crystal	space group	case	measured	theory	remark	calculated band gap [eV]
Al2PdTi3	-	(100) slab, thickness ≈ 10 Å, indexed as {110} in the underlying tetragonal cell	-	HSE06	-	0.0
(100) SiSn surface	Pmna	4.2 Å layer with hydrogen surface passivation	-	HSEsol+SOC	-	2.3
Cu2AlTeSe2	Cmc21	(110) surface, 11.9 Å film	-	HISS	-	0.0
Cd2CsKSb2	C2/m	-	-	LDA	doubtful: the gap is so narrow that the bands may be crossed or inverted	0.1
CsCl-type neptunium monoarsenide	-	-	-	MS-PBEl	-	0.0
(100) Fe3Mn surface	I4/mmm	slab thickness = 6.9 Å	-	HSE06	-	0.0
Ti5Rh4Pt	P4/mmm	(110) surface, 6.1 Å film	-	HSEsol	-	0.0
(001) B20 AlPt surface	P213	slab thickness = 9.7 Å	bulk AlPt (P213): band gap = 0 eV (a metal, no gap)	PBEsol	-	0.0
Ni2ZrGe2	I4/mmm	-	-	HSE12s	-	0.0
InAlP2	Cm	-	Al0.5In0.5P (alloy, F-43m): smallest direct gap = 2.69 eV (film, 5 K)	DD-r2SCANH	-	2.5
MgSnP	-	(10-11) film, about 8 Å thick (on the ordered crystal's own axes), with Pb for the outermost Sn	-	HSEsol	-	0.0
MnFeAl2	-	(110) film, about 8 Å thick, with Ti for the outermost Al	-	PBEsol	-	0.0
Br6MnSnTl2	R-3	-	-	r2SCAN	-	2.1
(010) Mo3Nb2Ta surface	Cmm2	slab thickness = 11.4 Å	-	HISS	-	0.0
CrRh2	Cmcm	-	-	HSE06	-	0.0
Cd3RuZn3	C2/m	-	-	LDA	-	0.0